compound	space group	system	method	remark	calculated Eg [eV]	experiment
SnGe2Si3N8	Pm	at 5 GPa	HSE06@PBE	-	4.17	-
Ge5Sn	P2/m	+2.4% biaxial strain in the (001) plane, other dimensions held	DFT-LDA	-	0.00	-
Cs2SnI6	Fm-3m	-	r2SCAN meta-GGA	-	0.46	-
rock-salt NaBr	-	(001) in-plane biaxial strain of -1.2%	AM05	-	4.18	unstrained NaBr (NaCl structure, Fm-3m): band gap 7.5 eV (approximate value)
monoclinic Au4N3H3	C2, monoclinic	lattice parameters set to Au4N3F3 values	DFT (PBE)	-	0.00	-
orthorhombic MnK2PI	Ima2, orthorhombic	(100) in-plane biaxial strain of +3%	DFT (PBE)	not the ground state	0.24	-
monoclinic MoWS2Se2	Cm, monoclinic	+3.6% strain along [001], no Poisson relaxation	DFT (PBE)	-	0.76	MoWS2Se2 (alloy, P63/mmc): optical gap 1.74 eV (nanostructure, UV-Vis absorbance)
tetragonal SnZr2Ca3O9	P4/mmm, tetragonal	under an applied pressure of 3 GPa	HSE06@PBE	-	4.80	-